Simulation summary

V5S8 (C2/m), Nb substituting for V (site 3 of 3), 1 in 10 | optB88-vdW | mean density of states in a window of roughly ±0.4 eV centred on EF 0.636 states/eV per atom | DOS spin polarization near EF 19.01 % | net spin magnetisation per cell 2.72 μ_B | maximum spin magnetic moment on a single atom 1.505 μ_B
InGaWO6 (P-421m) | HISS+SOC | theoretical band-gap energy 3.81 eV
lanthanum cuprate (Cmce, no. 64) | GGA-PBEsol | atomic volume 13.4 Å³ per atom [measured: volume 13.63 Å³/atom (diffraction)]
Cd5ZnS2Se4(10-10) surface (P31m, no. 157), film thickness 12.6 Å | GGA-PBEsol | γ_surf 0.35 J/m²
MnFe2Ga3 (Cmmm, no. 65), Zn substituting for Fe (Zn_Fe), 1/12 substitution | r²SCAN | energy of substitution 0.50 eV
Ba5V5O14 (P-3m1, no. 164), Mo substituting for vanadium (Mo_V) (site 2 of 3), 1/5 substitution | LDA (remark: doubtful: it includes the strain energy of another functional's geometry) | energy of substitution 1.90 eV
Hf3ZrCo2 (Pmc21, no. 26) | r²SCAN | θD from the mean sound velocity 252.1 K
Mg4MnPd5 (P4/mmm), (110) surface, 4.3 Å film | r²SCAN (remark: not the ground state) | mean distance to the closest neighbouring atom 2.678 Å | vertical distance between the film's topmost and bottommost nuclei 2.450 Å | shortest interatomic distance 2.630 Å